1. alpha-germanium selenide [Pnma, orthorhombic]: LDA (VWN) calculated minimum direct band gap 0.818 eV [experiment: smallest direct gap = 1.15 eV (single crystal, room-temperature absorption)]
2. cubic lead titanate [Pm3̄m, cubic]: MS2 volume 12.2 Å3/atom [experiment: PbTiO3 (P4mm): volume = 12.62 Å³/atom (298 K, diffraction)]
3. antifluorite copper(I) selenide [Fm3̄m, cubic]: r²SCAN volume 16.1 Å3/atom [experiment: Cu2Se (F-43m): volume = 16.60 Å³/atom (diffraction)]
4. ordered Cd₀.₅Zn₀.₅S [P3m1, trigonal], P3m1 atomic arrangement with 38% mixed pairs: GGA-PBE volume 22.9 Å3/atom
5. PZT 50/50 [Pmm2, orthorhombic]: PBEsol0 calculated minimum direct band gap 4.389 eV
6. LiLa₄CuO₈ [Cmmm, orthorhombic]: SevenNet-0+D3(BJ) (machine-learned potential) volume 12.9 Å3/atom [experiment: volume = 12.96 Å³/atom (diffraction)]
7. Ti₂Ta₂NbIr₅ [P4/mmm, tetragonal]: r²SCAN (remark: doubtful: it includes the strain energy of another functional's geometry) ΔEf -0.75 eV per atom
8. Ta₈CN₇ [Pm, monoclinic], uniaxial strain ε = -3% along [100]: PET-MAD-S 1.6 (machine-learned potential) energy relative to the unstrained structure 8.339 meV atom⁻¹, tension-positive uniaxial stress -5.897 GPa